Computed values

MoPI (P-6m2) by rev-vdW-DF2 -> net moment 0.32 μB per atom
YTiAl2O6 (R3) by DFT (r2SCAN) -> net moment 0.10 μB per atom
Eu-Ni-Al compound Eu$_{2}$Ni$_{3}$Al$_{5}$ (Ibam) by PBE+U -> net moment 0.00 μB per atom
Fe8Co7Ni (P4/mmm), +2% biaxial strain in the (001) plane, other dimensions held by DFT (PBE) -> net moment 2.21 μB per atom
Fe-Co-Pt-Ni compound Fe$_{4}$CoPt$_{2}$Ni (Amm2) by DFT (PBEsol) -> net moment 1.68 μB per atom
Rb2CrF6 (Fm-3m), +1% biaxial strain in the (001) plane by DFT (PBE) -> net moment 0.22 μB per atom
manganese iron nickel phosphide MnFeNi$_{2}$P$_{2}$ (Pmn2$_{1}$) by DFT-LDA -> net moment 0.55 μB per atom
Fe-Co-Pt-Ni compound FeCoPtNi (Pmmm) by TPSS -> net moment 1.42 μB per atom [expt.: Fe0.25Co0.25Ni0.25Pt0.25 (alloy, Fm-3m): saturation moment per atom 1.456 μB (50 K, isothermal magnetization curve)]
cobalt nickel oxide CoNiO$_{2}$ (P2/m), -2.4% isotropic strain within the (001) plane by DFT-LDA -> net moment 0.00 μB per atom
C15 ZrFe$_{2}$ by DFT (PBEsol) -> net moment 0.98 μB per atom [expt.: saturation moment per atom 1.07 μB (C15)]
strontium nickel oxide SrNiO$_{2}$ (Pnma) by DFT (PBEsol) -> net moment 0.32 μB per atom
CrS$_{2}$BiO$_{8}$ (Aem2) by PBE+U -> net moment 0.08 μB per atom
molybdenum vanadium telluride MoVTe$_{4}$ (P-6m2) by rev-vdW-DF2 -> net moment 0.14 μB per atom
MgCuO2 (P3m1) by DFT (PBE) -> net moment 0.17 μB per atom
Fe-Co-Ni compound Fe$_{4}$CoNi$_{3}$ (P4mm), +2.4% (100) biaxial strain, out-of-plane dimension fixed by DFT (PBEsol) -> net moment 1.70 μB per atom
VFeC (P3m1), +1.6% uniaxial strain along [0001], other dimensions held by revPBE -> net moment 0.47 μB per atom